Calculated properties

With MACE-MPA-0 (machine-learned potential), we obtain for SnSi11 (space group #8) a Hill-averaged shear modulus GH of 33.24 GPa, an aggregate Young's modulus Y (VRH) of 85.01 GPa, a Poisson's ratio (Hill) of 0.279, a Vickers hardness (empirical model) of 5.019 GPa, a polycrystalline longitudinal sound velocity of 6.505 km s⁻¹ and an isotropic aggregate VS of 3.602 km s⁻¹.
Experimentally, NiSe (P63/mmc) has a volume of 15.55 Å³/atom (diffraction). With r²SCAN+rVV10, we obtain for nickel selenide (space group #129) a V/N of 18 Å³ per atom.
Calculations on AlBiO4 (space group #154) with GGA-PBEsol (remark: without LO-TO splitting) yield a highest Γ-point phonon frequency of 826 cm⁻¹.
When MgAu (Pm-3m) is measured, the volume is 17.48 Å³/atom (diffraction). With MACE-MPA-0 (machine-learned potential), we obtain for CsCl-type MgAu a V/N of 18 Å³ per atom.
With GGA-PBEsol, we obtain for TiTaGeSi3 (space group #5) (at 3 GPa) a maximum first-shell Ta–neighbour separation r_max of 2.814 angstrom and a relative volume change of -1.735 %.
Calculations on CuPt-ordered In0.5Ga0.5P (space group #160) (at 1 GPa) with GFN1-xTB (tight binding) yield a V/N of 24 Å³ per atom.
With rev-vdW-DF2, we obtain for CdSnS2 (space group #129) a DOS within ~0.2 eV of EF of 0.207 states/eV per atom.
Calculations on Ba3TiO5 (space group #140) (at 4 GPa) with GGA-PBEsol (remark: doubtful) yield a directionally averaged hole effective mass (harmonic mean) of 1.281 m₀.